Computed values

LiPN2 in I-42d, at 20 GPa; PET-OMat-S (machine-learned potential); mean lattice thermal conductivity at 300 K 77.25 W/(m K); lattice thermal conductivity across the c axis at 300 K 73.25 W/(m K); lattice thermal conductivity along the c axis at 300 K 85.25 W/(m K); mean lattice thermal conductivity at 300 K with a single isotope of each element 80.97 W/(m K)
K3AuO in Pm-3m, -1.5% biaxial strain in the (001) plane; MACE-MPA-0+D3(BJ) (machine-learned potential); volume 27 Å³/atom [experiment: unstrained K3AuO (Pm-3m): volume 28.78 Å³/atom (diffraction)]